TiTaW2 (P-3m1), Hf substituting for Ti (next to 6 Ta and 8 W), 11.1% Hf / PBEsol / density of electronic states g(E) within roughly 0.4 eV on either side of the Fermi level: 0.979 states/eV per atom
baddeleyite-type hafnium oxide / PBE / V/N: 11.8 Å3/atom [observed: volume = 11.53 Å³/atom (diffraction)]
ScGaO3 (R32, rhombohedral), neutral Ga_Sc center, 40-atom cell / PBEsol / average nearest-neighbor outward relaxation at the defect site: -0.069 Å / maximum change in position of a host atom: 0.109 Å
TeSe (C2, monoclinic), (100) surface, 22.3 Å film / PBEsol / conduction band minimum below the vacuum level: 4.85 eV
ZnMg4O5 (R-3m, rhombohedral), Ag_Mg center (site 2 of 2), 1 in 16 / PBEsol / substitution energy E_sub: 6.53 eV
InAlP2 (R3m), (11-20) surface, 6.0 Å film / PBE (remark: doubtful: it includes the strain energy of another functional's geometry) / γ_surf: 0.75 J m⁻²
ScCo2Si2 (I4/mmm), (100) surface, 3.7 Å film / PBE / electron work function: 4.48 eV
PtIrTi2Si4 (Pm, monoclinic), Hf_Ti center (site 1 of 2), under +1.5% of biaxial strain in the (100) plane (on the ordered crystal's own axes), 25% Hf / LAK / density of electronic states g(E) within roughly 0.4 eV on either side of the Fermi level: 0.403 states/eV per atom
AlGaP2 (Cm, monoclinic) / PBE+D3(BJ) (remark: doubtful: it includes the strain energy of another functional's geometry) / formation energy: -0.48 eV per atom
ferroelectric LiTaO3 (R3c) / PBEsol / V/N: 10.5 Å3/atom [observed: volume = 10.57 Å³/atom (293 K, diffraction)]
Nb2AsP (Imm2, orthorhombic), (010) surface, 5.1 Å film / WC (remark: doubtful: it includes the strain energy of another functional's geometry) / γ_surf: 2.80 J m⁻²
strontiofluorite (strontium fluoride), (111) surface, 13.3 Å film / PBEsol / γ_surf: 0.38 J m⁻² [observed: surface energy = 0.356 J/m² (single crystal, (111) face, cleavage)]
rocksalt scandium nitride, (001) surface, 6.8 Å film / LDA / electron work function: 3.76 eV
AgTi3S3 (P63/mmc, hexagonal) / SevenNet-0 (machine-learned potential) / formation energy: -0.90 eV per atom
Ga5PAs4 (I-4, tetragonal) / WC / calculated widest gap in the density of states around EF: 1.006 eV / calculated E_LUMO − E_HOMO: 1.006 eV [observed: Ga5PAs4 (alloy, F-43m): band gap = 1.62 eV (300 K)]
ZnCdMg2S4 (R3m, rhombohedral), P_S center (next to 1 Mg and 3 Zn), 1 in 16 / WC (remark: doubtful: it includes the strain energy of another functional's geometry) / substitution energy E_sub: 2.74 eV
4H-germanium carbide (P63mc, hexagonal), N_C center (site 2 of 2), under -2% of biaxial strain in the (0001) plane, 25% N / PBEsol / unit cell dimension a: 3.157 Å / c-axis lattice parameter: 10.68 Å / doped-site bond distance d_avg, averaged over the 4 nearest neighbours: 1.974 Å / atomic volume change ΔΩ/Ω0: 0.652 %
Pt2GeSi (Pmma, orthorhombic), neutral Si_Ge center, 32-atom cell / PBEsol / average nearest-neighbor outward relaxation at the defect site: -0.055 Å / maximum change in position of a host atom: 0.063 Å
SnSi3 (C2/m, monoclinic) / LDA / calculated energy band gap: 0.24 eV
SnMoSi (P3212, trigonal), (0001) surface, 9.3 Å film / vdW-DF-cx / calculated energy band gap: 0.00 eV
SnTiSe4 (P2/m, monoclinic), freestanding sheet, 2 layers / rVV10 / calculated energy band gap: 0.00 eV
NbTa3 (Cmmm, orthorhombic) / PBE / unit cell dimension a: 3.319 Å / lattice parameter b: 4.699 Å / c-axis lattice parameter: 9.362 Å / mass per unit volume: 14.46 g/cm3 / ⟨dNN⟩: 2.869 Å / closest atom–atom distance: 2.869 Å
MoGeSi (Cmmm) / PBE / unit cell dimension a: 4.640 Å / lattice parameter b: 8.075 Å / c-axis lattice parameter: 4.636 Å / mass per unit volume: 7.520 g/cm3 / ⟨dNN⟩: 2.641 Å / closest atom–atom distance: 2.592 Å
AlAg (R-3m, rhombohedral), (10-11) surface, 7.7 Å film / MACE-MPA-0 (machine-learned potential) / γ_surf: 0.78 J m⁻²
SnZnPb6Se3Te5 (Amm2, orthorhombic) / PBEsol / V/N: 30.0 Å3/atom
CsRbSnI6 (F-43m), neutral Rb vacancy, 36-atom cell, from the pure elements / PBEsol / formation energy: 3.84 eV
alpha-GeTe (R3m), (11-20) surface, 12.5 Å film / PBEsol / γ_surf: 0.34 J m⁻²
Bi3Te2Se (P3m1, trigonal), neutral V_Se center (site 2 of 2), 36-atom cell, from the pure elements / r2SCAN+rVV10 (remark: doubtful: it includes the strain energy of another functional's geometry) / formation energy: 2.01 eV
Fe2PBr (P4mm, tetragonal) / PBE+D3(BJ) / density of electronic states g(E) within roughly 0.2 eV on either side of the Fermi level: 0.627 states/eV per atom / mean Fermi speed: 2.565 10⁵ m/s / degree of spin polarisation around EF: -21.14 % / largest local magnetic moment (spin contribution): 2.141 Bohr magnetons / c11: 73.02 GPa / c12: 86.32 GPa
ZrGeSi (F222), (110) surface, 4.4 Å film / PBE (remark: doubtful: it includes the strain energy of another functional's geometry) / γ_surf: 1.38 J m⁻²
ZrTi2CN2 (P3m1, trigonal), (11-20) surface, 6.2 Å film / r2SCAN / density of electronic states g(E) within roughly 0.2 eV on either side of the Fermi level: 0.440 states/eV per atom
corundum-type gallium oxide / PBE / calculated energy band gap: 2.74 eV [observed: band gap = 5.1 eV (α, corundum)]